At the r2SCAN+rVV10 level, Tl2EuCl8 (P2/c) shows a volume per atom of 27.0 Å³ per atom.
According to r2SCAN+rVV10, K3PaPu2Te6 (C2/m, monoclinic) has a volume per atom of 36.6 Å³ per atom.
At the r2SCAN+rVV10 level, C20H14BrClN2O2 (P-1, triclinic) shows a volume per atom of 10.6 Å³ per atom.
At the r2SCAN+rVV10 level, AgBiIn3 (P21/m, monoclinic) shows a volume per atom of 25.4 Å³ per atom.
According to r2SCAN meta-GGA, C2CoPu (Amm2, orthorhombic) has a volume per atom of 12.3 Å³ per atom.
According to r2SCAN+rVV10, ClNpTe (Pmmn, orthorhombic) has a volume per atom of 35.4 Å³ per atom.
According to r2SCAN+rVV10, Ba2CaLaSe4 (P2/m) has a volume per atom of 31.0 Å³ per atom.
At the r2SCAN meta-GGA level, GaSr6Zn (I4/mmm, tetragonal) shows a volume per atom of 41.9 Å³ per atom.
At the r2SCAN meta-GGA level, TiZr5 (P-62m, hexagonal) shows a volume per atom of 22.4 Å³ per atom.
According to r2SCAN meta-GGA, Ge3NiSr2 (Fmmm, orthorhombic) has a volume per atom of 23.6 Å³ per atom.
At the r2SCAN+rVV10 level, PuRb3S6Sc2 (C2/m, monoclinic) shows a volume per atom of 25.4 Å³ per atom.
According to r2SCAN+rVV10, AlCa2ClO3 (P4/nmm, tetragonal) has a volume per atom of 13.4 Å³ per atom.
According to r2SCAN meta-GGA, B2Cr2Fe5Si (P4/mbm, tetragonal) has a volume per atom of 9.9 Å³ per atom.
In experiments on LaMnSi2 (Cmcm), the volume is 18.86 Å³/atom (293 K, diffraction). According to r2SCAN meta-GGA, LaMnSi2 (Cmcm, orthorhombic) has a volume per atom of 19.6 Å³ per atom.
At the r2SCAN meta-GGA level, B4Nb3Ru10Sc3 (Amm2, orthorhombic) shows a volume per atom of 13.5 Å³ per atom.
According to r2SCAN meta-GGA, SrZn2Ga2 (I4/mmm) has a volume per atom of 20.1 Å³ per atom.